Computed values

[TASK] Ga4NAs3 (P3m1), in the unit cell of Ga4NP3: density of states within about 0.2 eV of the Fermi level = 0.034 states/eV per atom
[PBEsol+SOC] Mn-Rh-Ga compound MnRh2Ga (I4/mmm): magnetic moment = 1.03 μB/atom
[PBEsol+DMFT] Ti-Ir-Co-Al compound TiIrCoAl (F-43m): largest lasting moment of a d shell in the paramagnet = 0.706 μB, largest instantaneous moment of a d shell = 1.543 μB, mass enhancement of the quasiparticles = 2.200
[HSE06 hybrid DFT] C12H36Cl12O6S6Tc3 (P-1) (remark: doubtful): hole mass (harmonic mean over directions) = 4.861 m_e
[r2SCAN-L] Cr-Rh compound Cr3Rh4 (I4/mmm): density of states within about 0.2 eV of the Fermi level = 1.026 states/eV per atom
[HSE06 hybrid DFT] hafnium vanadium molybdenum nitride HfVMo2N2 (Amm2), in the unit cell of TiVMo2N2: density of states within about 0.2 eV of the Fermi level = 0.414 states/eV per atom
[r2SCAN+D3(BJ)] BiSbS4 (P-1): volume = 23.9 Å³/atom
[r2SCAN meta-GGA] Sn2ZrGe3Se12 (P1): computed band gap = 1.50 eV
[r2SCAN meta-GGA] Ca3Al3Sn2VO14 (P321): median energy of the optical transitions = 7.610 eV
[optB88-vdW] Re-Pt compound RePt3 (P63/mmc) (remark: doubtful: it includes the strain energy of another functional's geometry): formation energy = 0.07 eV/atom
[r2SCAN+rVV10] PtSSe (P63mc), in the unit cell of HfSSe: computed band gap = 1.08 eV
[r2SCAN meta-GGA] Co5AlSi4 (P4/mmm): density = 6.759 g/cm³, mean distance to the nearest neighbour = 2.369 Å, lattice constant a = 2.772 Å, lattice constant c = 13.88 Å, mean distance from the Co site to its first shell of neighbours = 2.527 Å
[SCAN] delta-tungsten mononitride (remark: doubtful: it includes the strain energy of another functional's geometry): formation energy = -0.05 eV/atom [lab value: formation enthalpy = -24.5 kJ/mol (δ, WC-type, 298 K)]
[DFT (PBEsol)] Nb-V compound Nb15V (Cmmm): volume = 17.2 Å³/atom
[mBJ] copper chromium aluminum selenide CuCr4AlSe8 (F-43m), under uniaxial strain of +2% in the [110] direction: largest spin moment on one atom = 2.856 μB
[HSE06+D3] C9H4BrN3S2 (P21/c): volume = 13.6 Å³/atom [lab value: volume = 13.59 Å³/atom (293 K, diffraction)]
[MACE-MPA-0+D3(BJ) (machine-learned potential)] barium lanthanum bismuth oxide Ba2LaBiO6 (R-3) (remark: doubtful: the cell is unstable against strain in DFT): bulk modulus = 108 GPa
[SCAN] calcium palladium oxide CaPdO3 (P63/mmc): formation energy = -1.56 eV/atom
[DFT (PBEsol)] Co-Ni-Ga compound CoNi2Ga (P4/mmm), -2% equibiaxial strain in (001): lowest optical phonon at the zone centre (negative if imaginary) = 163.0 cm⁻¹
[DFT-LDA] Ba2Rh2Zn (Immm) (remark: doubtful: it includes the strain energy of another functional's geometry): energy relative to the R-3m structure = -118.6 meV/atom
[rev-vdW-DF2] germanium diarsenide (Pbam): computed smallest direct gap = 0.552 eV [lab value: band gap = 1.06 eV (orthorhombic GeAs2 type)]
[DFT (PBEsol)] Ti2MnFeCu2Al2 (P-4m2): volume = 12.7 Å³/atom
[r2SCAN+SOC] La-Sr-Pd compound LaSr3Pd (I4mm) (remark: doubtful: the average over energy may be far from the value at the Fermi level itself, and can even change the other way): density of states within about 0.2 eV of the Fermi level = 0.986 states/eV per atom
[MN15-L] rubidium copper fluoride RbCuF6 (R-3) (remark: doubtful): electron effective mass = 4.17 m_e